First-principles data

At the PBEsol+DMFT level, Co4Ga3Ge in P4/mmm shows a highest long-lived on-site d-electron moment in the paramagnetic (PM) phase of 0.307 μ_B, a largest instantaneous d-shell moment m_inst of 1.375 μ_B and a quasiparticle mass enhancement of 1.580.

At the DFT-PBEsol level, Mn3N in P6322 ((10-10)-plane biaxial strain: +1.6%) (remark: doubtful) shows an atomic volume of 10 Å³/atom.

At the DFT (LDA) level, CdGa2O4 in R3m shows a calculated lowest direct band-gap energy E_dir of 0.885 eV. Measurements on CdGa2O4 (Fd-3m) find a band gap of 3.5 eV (powder, diffuse reflectance).

According to DFT-PBEsol, RbGeCl3 in Cmcm has a lowest zone-centre optic mode frequency (negative when imaginary) of -106.3 cm^-1.

According to MACE-MPA-0 (machine-learned potential), InBi in P4/nmm ((100)-plane biaxial strain: +3%) has an atomic volume of 33 Å³/atom. Experiment gives unstrained InBi (P4/nmm) a volume of 29.88 Å³/atom (diffraction).

According to PET-MAD-S 1.6 (machine-learned potential), Hf2Ti2NbN5 in R-3m has an elastic stiffness coefficient c44 of 179.9 GPa, a ν (Hill average) of 0.262, a polycrystalline longitudinal elastic wave velocity v_l of 6.514 km/s, a v_t (polycrystal) of 3.700 km/s and an elastic-constant Debye temperature T_D of 556.2 K.

According to DFT-PBEsol, half-Heusler TiNiGe in F-43m has a bulk modulus B_0 of 160 GPa.

According to DFT-r2SCAN, Sc6O in P-31m ((0001)-plane biaxial strain: -3.6%) has an a-axis length of 5.506 Å, a c-axis lattice parameter of 5.328 Å, a ρ of 3.392 g cm⁻³, a mean distance to the closest neighbouring atom of 2.221 Å, a shortest O–neighbor distance in the first coordination shell of 2.221 Å and a longest O–neighbour distance in the first coordination sphere of 2.221 Å.